Task: estimate the LDA result for Ce6Si4S17 (P-1, No. 2).
Answer: net magnetic moment 0.2 μB/atom

Q: What does r2SCAN0 give for lawsonite (CaAl2Si2O7(OH)2·H2O) (Cmcm, No. 63)?
A: The calculated band gap is 8.5 eV.

Q: What does PBEsol give for YCsTe3O8 (R-3, No. 148)?
A: The calculated band gap is 3.3 eV.

When CoKF3 (Pm-3m) is measured, the refractive index is 1.475 (at 589 nm).
Task: estimate the PBEsol result for perovskite CoKF3 (structure from r2SCAN with a Hubbard U correction) (remark: on the structure from r²SCAN+U, of the electrons alone, at long wavelengths).
Answer: refractive index 1.82 and birefringence 0.000

Task: estimate the r2SCAN+D3 result for mohite (SnCu2S3) (remark: without LO-TO splitting).
Answer: highest zone-center phonon frequency 363 cm-1

As measured, CsBr (Pm-3m) has a highest zone-centre phonon of 76.39 cm⁻¹ (measured phonon dispersion).
Q: What does vdW-DF3-opt2 give for B2 CsBr (remark: without LO-TO splitting)?
A: The highest zone-center phonon frequency is 77 cm-1.

In the lab, CsH2PO4 (P21/m) shows a volume of 14.67 Å³/atom (diffraction).
Task: estimate the r2SCAN+rVV10 result for paraelectric CsH2PO4.
Answer: volume 14 Å³/atom

In the lab, V4Ba3O13 (C2/c) shows a static permittivity of 9.6 (polycrystal, microwave dielectric measurement).
Q: What does HSEsol give for V4Ba3O13 (C2/c, No. 15)?
A: The static dielectric constant is 10.

When NaF (Fm-3m) is measured, the shear modulus is 31 GPa (polycrystal, 298 K), the Young's modulus is 76 GPa, the Poisson's ratio is 0.233 (298 K, adiabatic, Hill average of single-crystal elastic constants, ultrasonic), the C11 is 97.1 GPa (300 K) and the C12 is 23.8 GPa (NaCl type, single crystal, 300 K).
Task: estimate the HSEsol result for rocksalt NaF.
Answer: isotropic shear modulus 34.3 GPa, isotropic Young's modulus 84.6 GPa, isotropic Poisson's ratio 0.232, elastic constant C11 111 GPa, elastic constant C12 23.4 GPa and elastic constant C13 23.4 GPa

Experiment gives Hf2SnC (P63/mmc) a bulk modulus of 169 GPa (MAX phase).
Q: What does LAK give for Hf2SnC MAX phase (P63/mmc)?
A: The bulk modulus is 144 GPa.

As measured, Pb4Ga4GeS12 (P-421c) has a = 12.673, c = 6.128 Å (tetragonal).
Q: What does PBEsol give for Pb4Ga4GeS12 (P-421c)?
A: The lattice constant a is 12.668 Å and the lattice constant c is 6.023 Å.

In the lab, K2FeGe3Se8 (P21) shows a band gap of 1.95 eV (monoclinic).
Q: What does B3LYP give for K2FeGe3Se8 (P21) (on the r2SCAN+rVV10 structure)?
A: The calculated least direct gap is 2.48 eV.